First-principles data

1. MgZn2O3 in P-3m1, under +3% of biaxial strain in the (0001) plane ({111} on the underlying cubic axes): HSE06@PBE calculated largest eigenvalue gap in the neighborhood of the Fermi level 3.554 eV, calculated occupied-unoccupied gap 3.554 eV; vs measured: MgZn2O3 (alloy, P63mc): band gap 3.99 eV (film, optical transmission)
2. MnNb, (010) slab, ~11 Å thick ({110} of the parent cubic lattice), outermost Mn replaced by V: LDA magnetic moment 0.13 Bohr magnetons per atom